We ran PBEsol on intermetallic AgCuAl₂ (space group P6̄m2) and found that its lowest optical phonon at the zone centre (negative if imaginary) is 73.08 cm⁻¹.
When InAlTe₃ (indium aluminum telluride) (space group Cm) is calculated with PBE+D3(BJ), the volume is 29.0 Å³ per atom.
When intermetallic Na₃AgIn₂ (space group Fd3̄m) is calculated with PBEsol, the lattice constant a is 13.54 Å. Experiment gives it a = 13.714 Å (diffraction).
We ran PBE on the (112̄0) facet of LuAuGe (lutetium gold germanide) (space group P6₃mc) (slab thickness = 8.9 Å) and found that its surface energy is 1.21 J/m².
When the ordered In₀.₂₅Al₀.₂₅Ga₀.₅P(010) surface (space group Cm) (slab thickness = 9.9 Å) is calculated with PBE+D3(BJ), the ionization potential is 5.47 eV.
When hcp Hf is calculated with r2SCAN (remark: doubtful), the mean Fermi velocity is 4.286 10⁵ m/s.
We ran PW91 on ZrV2Si6 (space group C222) and found that its density of states within about 0.4 eV of the Fermi level is 0.357 states/eV per atom.
When a neutral magnesium monovacancy in β-Mg₂P₂O₇ (space group C2/m) (33-atom supercell, referenced to the pure elements) is calculated with MACE-MPA-0 (machine-learned potential), the formation energy is 8.47 eV.
We ran r2SCAN on tin-site gallium in ordered Sn₀.₂₅Si₀.₇₅ (space group P2₁/m) (on 1 of 8 sublattice sites) and found that its density of states within about 0.4 eV of the Fermi level is 0.121 states/eV per atom.
When MnTiSb₂ (manganese titanium antimonide) (space group P3̄m1) is calculated with MACE-MPA-0 (machine-learned potential), the shear modulus (Hill average) is 36.11 GPa, the Young's modulus (Hill average) is 89.98 GPa, the elastic constant C11 is 92.03 GPa, the elastic constant C12 is 25.15 GPa, the elastic constant C13 is 55.19 GPa and the elastic constant C33 is 83.44 GPa.
When B2 RuAl (space group Pm-3m) is calculated with PET-OMat-S (machine-learned potential), the volume is 13.6 Å³ per atom. In experiments on it, the volume is 13.39 Å³/atom (diffraction).
When a sheet of monoclinic InSe (space group C2/m) (1-layer-thick film) is calculated with LDA, the electron affinity is 3.88 eV. In the lab, InSe (layered, R3m) shows an electron affinity of 4.45 eV (few layers).
When ordered Mg₀.₅Zn₀.₅O (space group Cmmm) is calculated with PBEsol+D3 (remark: doubtful: it includes the strain energy of another functional's geometry), the energy of mixing from ZnO and MgO in the P42/mnm structure is -3.326 meV/atom.
When mercury-site cadmium in ordered Hg₀.₅Zn₀.₅S (space group P3m1) (on 1 of 9 sublattice sites) is calculated with PBEsol, the theoretical widest gap near the Fermi level is 0.449 eV and the theoretical gap between filled and empty levels is 0.449 eV.
We ran PBE on a neutral aluminum-on-scandium antisite in ordered Sc₀.₅Al₀.₅N (space group R3̄m) (periodic cell with 28 atoms) and found that its theoretical widest gap near the Fermi level is 1.097 eV and its theoretical gap between filled and empty levels is 1.097 eV.
We ran PBE+D3(BJ) on GeCrTe3 (space group R-3) and found that its volume is 26.5 Å³ per atom. Measurements on it find a volume of 27.36 Å³/atom (270 K, diffraction).
We ran PBEsol on Y substituting for Cd in CdZnO2 (space group P3m1) (1 in 9) and found that its substitution energy is -5.53 eV.
We ran PBEsol+D3(BJ) on the hcp Cd(0001) surface (space group P6₃/mmc) (slab thickness = 7.9 Å) and found that its work function is 4.10 eV. Experimentally, Cd (hcp (A3), P63/mmc) has a work function of 4.04 eV (photoelectric).
We ran PBE on the ordered Hf₀.₅Zr₀.₅(112̄0) surface (space group P6̄m2) (slab thickness = 6.3 Å) and found that its work function is 3.10 eV.
We ran PBEsol on the (010) facet of CdZn₂O₃ (cadmium zinc oxide) (space group Imm2) (slab thickness = 20.0 Å) and found that its ionization potential is 6.12 eV.
When the ordered In₀.₅Al₀.₅As(101̄0) surface (space group P3̄m1) (slab thickness = 6.7 Å) is calculated with LDA, the work function is 5.12 eV.
When the (10-11) surface of C4Si (space group R-3m) (7.1 Å film) is calculated with LDA (remark: doubtful: it includes the strain energy of another functional's geometry), the surface energy is 2.53 J/m².
We ran PBEsol on the (110) facet of PbSnO₃ (lead tin oxide) (space group Cmcm) (slab thickness = 12.4 Å) and found that its surface energy is 0.87 J/m².
We ran r2SCAN on nitrogen-site oxygen (site 6 of 8) in ordered Ge₀.₅Si₂.₅N₄ (space group Pm) (on 1 of 24 sublattice sites) and found that its lattice constant a is 7.661 Å, its lattice constant b is 2.959 Å, its lattice constant c is 7.674 Å, its mean distance from the doped site to its 3 nearest neighbours is 1.817 Å and its change in volume per atom is 0.723 %.